Simulation summary

hexagonal Mn6RuPd in No. 187 ((0001) biaxial strain, ε_∥ = +1.5%, ε_⊥ = 0) was studied in MACE-MPA-0 (machine-learned potential), where its strain energy equals 4.031 meV per atom and its mean in-plane stress σ_∥ (positive = tensile) equals 3.303 GPa. Within DFT (PBE), tetragonal ordered In0.25Ga0.25Al0.5Sb in No. 115 is found to have a unit cell dimension a of 4.474 Å, a c-axis lattice parameter of 12.64 Å, a mass density of 4.761 g/cm^3, an avg. NN distance r_NN of 2.722 Å, a minimum first-shell coordination distance d_min of Ga of 2.711 Å and a longest Ga–neighbour distance in the first coordination sphere of 2.711 Å. Within DFT (PBEsol), orthorhombic CsAuO in No. 63 (remark: without LO-TO splitting) is found to have a top zone-centre optical mode of 530 cm-1. Within SevenNet-l3i5 (machine-learned potential), β-molybdenum digermanide is found to have an E_f of -0.17 eV/atom. tetragonal NbO2 (niobium(IV) oxide) in No. 141 (3 GPa) was studied in DFT (PBE), where its unit cell dimension a equals 4.019 Å, its c-axis lattice parameter equals 8.775 Å, its mass density equals 5.854 g/cm^3 and its avg. NN distance r_NN equals 2.010 Å. Experiment gives NbO2 (tetragonal, I41/a) at ambient pressure a density of 5.9 g/cm³ (theoretical density). orthorhombic ordered Ta0.75Nb0.25C in No. 25 (uniaxial strain ∥ [001]: +1.5%) was studied in DFT (PBEsol), where its DOS within ~0.2 eV of E_F equals 0.862 states/eV per atom. Within SevenNet-l3i5+D3(BJ) (machine-learned potential), AgNaHI in P4mm is found to have an E_f of -0.04 eV/atom. Within DFT (PBE), zinc-blende scandium(III) nitride (4.5 GPa) (remark: without LO-TO splitting) is found to have a top zone-centre optical mode of 508 cm-1. In experiments on ScN (Fm-3m), the highest zone-centre phonon is 340.7 cm⁻¹ (film, spectroscopic ellipsometry). hexagonal ZrN (zirconium(III) nitride) in No. 194 (ε_biax = +3% in the (0001) plane) was studied in DFT (PBEsol) (remark: without LO-TO splitting), where its top zone-centre optical mode equals 631 cm-1. Within SevenNet-0 (machine-learned potential), monoclinic IrPt3Ni4Si8 in No. 6 (uniaxial strain ∥ [100]: +0.8%) is found to have a strain energy of 0.249 meV per atom and a uniaxial tensile stress (negative in compression) of 0.708 GPa. rhombohedral ordered LiNb0.5Ta0.5O3 in No. 146 (constrained to the Li2NbBiO6 lattice) was studied in DFT (PBE) (remark: doubtful), where its m_e* equals 2.99 m₀. Within MACE-MPA-0 (machine-learned potential), Mo3CrN4 in P-3m1 is found to have a wavenumber of the lowest-lying optical phonon at the Brillouin zone centre (negative if imaginary) of 106.5 cm-1. Within RPBE, a 2D slab of Sc2Se2Te (constrained to the Ga2Se2Te lattice) is found to have an E_vac − E_CBM of 4.51 eV. Within SevenNet-0 (machine-learned potential), TiMoCo6 in P4/mmm (remark: without LO-TO splitting) is found to have a top zone-centre optical mode of 233 cm-1. α-elemental iron (starting from orthorhombic Fmmm) was studied in MEAM (force field), where its bulk modulus B equals 173 GPa. In experiments on Fe (Im-3m), the bulk modulus is 160 GPa (approximate value). ScCo3P2 in P6/mmm was studied in DFT (PBE), where its mean atomic volume equals 12.4 Å^3/atom. monoclinic HfNbN2 in No. 8 was studied in PET-MAD-S 1.6 (machine-learned potential), where its shear modulus (VRH average) equals 128.8 GPa, its Young's modulus (Voigt–Reuss–Hill average) equals 325.8 GPa, its ν (Hill average) equals 0.265, its longitudinal sound velocity v_l (polycrystalline) equals 6.043 km/s, its transverse elastic wave velocity in the polycrystal equals 3.417 km/s and its Θ_D (elastic) equals 504.6 K. trigonal La2YTi3O9 in No. 164 (8 GPa) was studied in DFT (PBE), where its mean atomic volume equals 11.7 Å^3/atom. tetragonal NaInRe2O8 in No. 82 was studied in DFT (PBEsol) (remark: doubtful), where its m_e* equals 2.25 m₀. rhombohedral ordered Cd0.2Zn0.8Se in No. 160 was studied in SevenNet-l3i5+D3(BJ) (machine-learned potential), where its E_f equals -0.63 eV/atom. orthorhombic Na2MoO4 (disodium molybdate) in No. 63 (constrained to the Na2CrO4 lattice) was studied in DFT (PBE), where its directionally averaged hole effective mass (harmonic mean) equals 1.995 m₀. hexagonal Nb2FeCo3 in No. 194 was studied in DFT (PBE), where its largest on-site spin moment equals 1.800 μB. rhombohedral HfZr2NbN4 in No. 160 (uniaxial strain ∥ [0001]: +1.5%) was studied in r2SCAN meta-GGA, where its mean atomic volume equals 11.7 Å^3/atom. Within DFT (PBEsol), PbFCl in F-43m (on the lattice of BaFCl) is found to have a computed bandgap energy of 3.51 eV. Experimentally, unstrained PbFCl (P4/nmm) has an optical gap of 4.59 eV (single crystal, transmission edge).